Computed values

According to r²SCAN, Ag1 Ca1 H6 Rh1 (F-43m, #216) (ε_[001] = -1.5%, uniaxial) (remark: without LO-TO splitting) has a top zone-centre optical mode of 1960 cm-1.

According to r²SCAN+D3(BJ), trigonal Se (P3121) (+1.5% biaxial strain in the (0001) plane) (remark: without LO-TO splitting) has a top zone-centre optical mode of 239 cm-1. Experiment gives unstrained Se (trigonal, P3121) a highest zone-centre phonon of 233 cm⁻¹ (vibrational spectroscopy).

At the HSE level, F4 O2 Rb2 Se1 (I4/mmm, #139) (remark: without LO-TO splitting) shows a top zone-centre optical mode of 896 cm-1.

According to GGA-PBEsol, Al1 Zn3 (P-6m2, #187) (remark: without LO-TO splitting) has a top zone-centre optical mode of 190 cm-1.

At the r²SCAN level, Al2 Ga1 N3 (P63mc, #186) (biaxial ε_∥ = -1%, (0001) plane) (remark: without LO-TO splitting) shows a top zone-centre optical mode of 878 cm-1.

According to PBEsol+U, Bi1 O10 Ta1 V2 (Amm2, #38) (using the TaNbV2O10 cell parameters) (remark: without LO-TO splitting) has a top zone-centre optical mode of 974 cm-1.

According to DFT-LDA, CsKPdC2 (P3m1) (remark: without LO-TO splitting) has a top zone-centre optical mode of 1858 cm-1.

At the GGA-PBEsol level, In2 Ta1 Ti3 (P4/mmm, #123) (remark: without LO-TO splitting) shows a top zone-centre optical mode of 249 cm-1.

At the r²SCAN level, Nb6 Ti1 Zr2 (Fmmm, #69) (remark: without LO-TO splitting) shows a top zone-centre optical mode of 187 cm-1.

According to HSE, Mo6ZnSi (Pm-3) (remark: without LO-TO splitting) has a top zone-centre optical mode of 327 cm-1.

At the r²SCAN level, Au2 La1 Pd1 (R3m, #160) (remark: without LO-TO splitting) shows a top zone-centre optical mode of 162 cm-1.

According to HSE, Ba5Te3SSe (Cm) (+5.4% shear strain between [001] and [010]) (remark: without LO-TO splitting) has a top zone-centre optical mode of 182 cm-1.

At the HSE level, Cd2 Hg1 Mg1 Te4 (Pm, #6) (under an applied pressure of 2 GPa) (remark: without LO-TO splitting) shows a top zone-centre optical mode of 266 cm-1.

At the PET-OMat-S (machine-learned potential) level, Al1 Hf1 Sc1 (P4/nmm, #129) (remark: without LO-TO splitting) shows a top zone-centre optical mode of 264 cm-1.

According to r²SCAN, As1 B3 In1 N3 (R3m, #160) (remark: without LO-TO splitting) has a top zone-centre optical mode of 1246 cm-1.

At the r²SCAN level, Cs1 H1 O1 (Cmc21, #36) (biaxial ε_∥ = +1.5%, (001) plane) (remark: without LO-TO splitting) shows a top zone-centre optical mode of 3634 cm-1.

According to PET-OMat-S (machine-learned potential), In2Ni2Te (P-6m2) (remark: without LO-TO splitting) has a top zone-centre optical mode of 281 cm-1.

According to BEEF-vdW, H2Cd2O3 (P-3m1) (remark: without LO-TO splitting) has a top zone-centre optical mode of 3787 cm-1.

According to PET-OMAD-S (machine-learned potential), Au1 Pd1 Zn1 (I4mm, #107) (+2.25% biaxial strain in (001), no Poisson relaxation) (remark: without LO-TO splitting) has a top zone-centre optical mode of 180 cm-1.

At the GAM level, CsAg2Cl3 (Immm) (remark: without LO-TO splitting) shows a top zone-centre optical mode of 179 cm-1.

At the r²SCAN level, Br5 Cs2 I1 Zr1 (I4mm, #107) (+1.6% biaxial strain in (100), no Poisson relaxation) (remark: without LO-TO splitting) shows a top zone-centre optical mode of 224 cm-1.

At the GGA-PBEsol level, CdHg3Se4 (I-42m) (remark: without LO-TO splitting) shows a top zone-centre optical mode of 184 cm-1.

At the HSE03 level, Fe2 S4 Sr1 (I4/m, #87) (using the BaFe2S4 cell parameters) (remark: without LO-TO splitting) shows a top zone-centre optical mode of 399 cm-1.

At the r²SCAN level, W3Ir (Pm-3n) (remark: without LO-TO splitting) shows a top zone-centre optical mode of 251 cm-1.